Computed values

According to DFT-HSE06, CdHgZn2S3Se (Cm) has a unit-cell parameter a of 14.98 angstrom, a b-axis lattice constant of 4.042 angstrom, a cell length c of 7.031 angstrom, a ρ of 5.458 g/cm^3, an average distance from each atom to its closest neighbor of 2.418 angstrom and a lattice angle β of the conventional cell of 117.8 degrees.
At the DFT-r2SCAN level, Ta4IrAg3Al4 (Amm2) (at 10 GPa) shows a unit-cell parameter a of 8.084 angstrom, a b-axis lattice constant of 5.138 angstrom, a cell length c of 8.862 angstrom, a ρ of 12.16 g/cm^3, an average distance from each atom to its closest neighbor of 2.614 angstrom and an avg. 1NN shell distance (Ag site) of 2.710 angstrom.
At the DFT-r2SCAN level, trigonal Ba$_{3}$Mg$_{2}$Cu$_{2}$Bi$_{4}$ (P$\bar{3}$m1, #164) (+2% isotropic strain within the (0001) plane) shows a unit-cell parameter a of 4.882 angstrom, a cell length c of 17.64 angstrom, a ρ of 6.492 g/cm^3, an average distance from each atom to its closest neighbor of 3.082 angstrom, a shortest Ba nearest-neighbour distance of 3.576 angstrom and a strain perpendicular to the (0001) plane of -1.306 %.
At the DFT-r2SCAN level, cubic Ni$_{6}$BBi$_{2}$ (Fm$\bar{3}$m, #225) shows a unit-cell parameter a of 7.770 angstrom, a ρ of 11.06 g/cm^3, an average distance from each atom to its closest neighbor of 2.145 angstrom, a shortest B nearest-neighbour distance of 1.972 angstrom and a longest B–neighbour distance in the first coordination sphere of 1.972 angstrom.
At the DFT-HSE06 level, rhombohedral Rb$_{3}$SbF$_{6}$ (R3, #146) (-1% isotropic strain within the (0001) plane) shows a unit-cell parameter a of 6.799 angstrom, a cell length c of 15.93 angstrom, a ρ of 3.845 g/cm^3, an average distance from each atom to its closest neighbor of 2.345 angstrom, a shortest F nearest-neighbour distance of 2.062 angstrom and a longest F–neighbour distance in the first coordination sphere of 2.309 angstrom.
At the DFT-r2SCAN level, monoclinic ordered Hf$_{0.5}$Ti$_{0.5}$CoB$_{3}$ (C2/m, #12) (P = 10 GPa) shows a unit-cell parameter a of 17.43 angstrom, a b-axis lattice constant of 3.174 angstrom, a cell length c of 6.035 angstrom, a ρ of 8.140 g/cm^3, an average distance from each atom to its closest neighbor of 1.911 angstrom and a shortest Co nearest-neighbour distance of 1.954 angstrom.
According to r²SCAN+rVV10, Ge3Bi2Se6 (R3m) (at 1.5 GPa) has a unit-cell parameter a of 3.933 angstrom, a cell length c of 60.61 angstrom, a ρ of 6.810 g/cm^3, an average distance from each atom to its closest neighbor of 2.730 angstrom, a shortest Se nearest-neighbour distance of 2.598 angstrom and a longest Se–neighbour distance in the first coordination sphere of 3.094 angstrom.
At the DFT-r2SCAN level, tetragonal Pb$_{2}$RuTaO$_{6}$ (P4/mmm, #123) (P = 15 GPa) shows a unit-cell parameter a of 3.937 angstrom, a cell length c of 7.834 angstrom, a ρ of 10.84 g/cm^3, an average distance from each atom to its closest neighbor of 2.088 angstrom, a shortest Ru nearest-neighbour distance of 1.968 angstrom and a longest Ru–neighbour distance in the first coordination sphere of 1.987 angstrom.
At the r²SCAN+rVV10 level, V2Sn3S6Se4 (P3m1) shows a unit-cell parameter a of 3.600 angstrom, a cell length c of 29.89 angstrom, a ρ of 4.783 g/cm^3 and an average distance from each atom to its closest neighbor of 2.532 angstrom.
According to DFT-r2SCAN, orthorhombic Sb$_{2}$O$_{2}$Se (Immm, #71) (P = 1.5 GPa) has a unit-cell parameter a of 3.818 angstrom, a b-axis lattice constant of 4.105 angstrom, a cell length c of 13.00 angstrom, a ρ of 5.779 g/cm^3, an average distance from each atom to its closest neighbor of 2.359 angstrom and a shortest Se nearest-neighbour distance of 2.854 angstrom.
At the DFT-PBEsol level, monoclinic Fe$_{9}$Ge (C2/m, #12) (FM spin arrangement) shows a unit-cell parameter a of 11.98 angstrom, a b-axis lattice constant of 3.987 angstrom, a cell length c of 4.892 angstrom, a ρ of 8.492 g/cm^3, an average distance from each atom to its closest neighbor of 2.422 angstrom and a lattice angle β of the conventional cell of 105.8 degrees. When Fe0.9Ge0.1 (α solid solution, Im-3m) is measured, the density is 7.97 g/cm³ (heat treated at 1000 C).
At the DFT-r2SCAN level, tetragonal Mg$_{2}$ZrCu (I4/mmm, #139) shows a unit-cell parameter a of 4.450 angstrom, a cell length c of 15.42 angstrom, a ρ of 4.424 g/cm^3 and an average distance from each atom to its closest neighbor of 2.828 angstrom.
According to DFT-r2SCAN, orthorhombic Ag$_{3}$Au$_{5}$Al$_{6}$ (Amm2, #38) (P = 5 GPa) has a unit-cell parameter a of 4.796 angstrom, a b-axis lattice constant of 4.797 angstrom, a cell length c of 19.23 angstrom, a ρ of 11.04 g/cm^3, an average distance from each atom to its closest neighbor of 2.639 angstrom and a shortest Al nearest-neighbour distance of 2.576 angstrom.
According to DFT-r2SCAN, rhombohedral Pb$_{5}$SnZnTe$_{7}$ (R3m, #160) has a unit-cell parameter a of 4.507 angstrom, a cell length c of 80.15 angstrom, a ρ of 7.467 g/cm^3 and an average distance from each atom to its closest neighbor of 3.062 angstrom.
At the DFT-HSE06 level, CsNaBi2Ti4O12 (Amm2) shows a unit-cell parameter a of 7.613 angstrom, a b-axis lattice constant of 7.537 angstrom, a cell length c of 9.852 angstrom, a ρ of 5.624 g/cm^3, an average distance from each atom to its closest neighbor of 1.960 angstrom and a shortest Na nearest-neighbour distance of 2.457 angstrom.
According to HSE06+D3, orthorhombic C$_{4}$H$_{10}$N$_{2}$O$_{2}$ (Pnma, #62) (+0.8% isotropic strain within the (100) plane) has a unit-cell parameter a of 9.295 angstrom, a b-axis lattice constant of 9.329 angstrom, a cell length c of 7.874 angstrom, a ρ of 1.149 g/cm^3, an average distance from each atom to its closest neighbor of 1.111 angstrom and a shortest O nearest-neighbour distance of 1.262 angstrom. In experiments on C4H10N2O2 (Pnma), a = 10.051, b = 9.213, c = 7.795 Å (293 K, diffraction, on the paper's own axes).